| formula | symmetry | system | theory | remark | result | expt. |
|---|---|---|---|---|---|---|
| YSc2GaN4 | I4/mmm, tetragonal | - | r2SCAN+D3(BJ) | - | ΔEf -1.6 eV/atom | - |
| Ga2SeS | - | 2D form, biaxial strain ε∥ = +3% | HSE06@PBE | - | electron affinity (EA) 4.2 eV | - |
| LaIrGe | I4_1md, tetragonal | uniaxially strained by +1.6% along [001], zero transverse strain | PBEsol | - | electronic DOS in a window of about ±0.2 eV centered on the Fermi energy 0.550 states/eV per atom; E(ε) − E(0) 3.559 meV atom⁻¹; uniaxial stress (tension positive) 3.006 GPa | - |
| Be3ZnS2Te2 | R3m, rhombohedral | - | MACE-MPA-0 (machine-learned potential) | - | incompressibility 65 GPa | - |
| ZrRuSi | P-62m, hexagonal | - | AM05 | doubtful: it includes the strain energy of another functional's geometry | ΔEf -1.0 eV/atom | - |
| stannic oxide | P4_2/nmc, tetragonal | - | GLLB-SC | - | mh* (harmonic average over directions) 1.399 m0 | - |
| magnesium carbonate | Pnma, orthorhombic | - | PBE | - | mass density 2.805 g cm⁻³; mean nearest-neighbor separation 1.456 Å; a-axis length 5.948 Å; cell parameter along the b axis 7.654 Å; length of lattice vector c 4.385 Å; mean bond length between the Mg site and its 6 nearest neighbours 2.135 Å | MgCO3 (R-3c): density 2958 kg/m³ (293 K) |
| RbV2O5 | Pmmn, orthorhombic | - | r2SCAN | doubtful | mh* (harmonic average over directions) 4.838 m0 | - |
| δ-molybdenum mononitride | P6_3mc, hexagonal | biaxial ε∥ = +2%, (0001) plane | PBEsol | - | a-axis length 5.794 Å; length of lattice vector c 5.547 Å; mass density 9.060 g cm⁻³; mean nearest-neighbor separation 2.138 Å; shortest Mo nearest-neighbour distance 2.125 Å; maximum first-shell bond length around molybdenum 2.215 Å | unstrained MoN (hexagonal): density 9.18 g/cm³ (theoretical (full) density); unstrained MoN (hexagonal, P63mc): a = 5.725, c = 5.608 Å (superstructure cell with doubled axes) |
| Ta3Co3Ge2Si | P-6, hexagonal | - | PET-OMat-S (machine-learned potential) | without LO-TO splitting | highest phonon wavenumber at q = 0 (without LO–TO splitting) 418 cm-1 | - |
| titanium mononitride | - | - | PBEsol | - | mean atomic volume 9 Å^3/atom | volume 9.49 Å³/atom (diffraction) |
| Mn9InGa2 | P-62m, hexagonal | biaxial ε∥ = +1%, (0001) plane | PET-OMat-S (machine-learned potential) | - | E(ε) − E(0) 1.151 meV atom⁻¹; mean biaxial stress (tension positive) 1.155 GPa | - |
| In2Ga6Te3Se5 | P3m1, trigonal | pressurized to 2 GPa | SevenNet-l3i5+D3(BJ) (machine-learned potential) | - | mean atomic volume 26 Å^3/atom | - |
| ZrTiPtSe6 | R3 | - | rev-vdW-DF2 | - | theoretical bandgap energy 0.2 eV | - |
| TiTaNi2Al4 | Pmm2 | +1.5% shear strain between [001] and [010] | revTPSS | - | density of states at the Fermi energy 0.647 states/eV per atom | - |
| Y2TaNbO8 | C2, monoclinic | - | r2SCAN | - | CBM effective mass 3.25 m0 | - |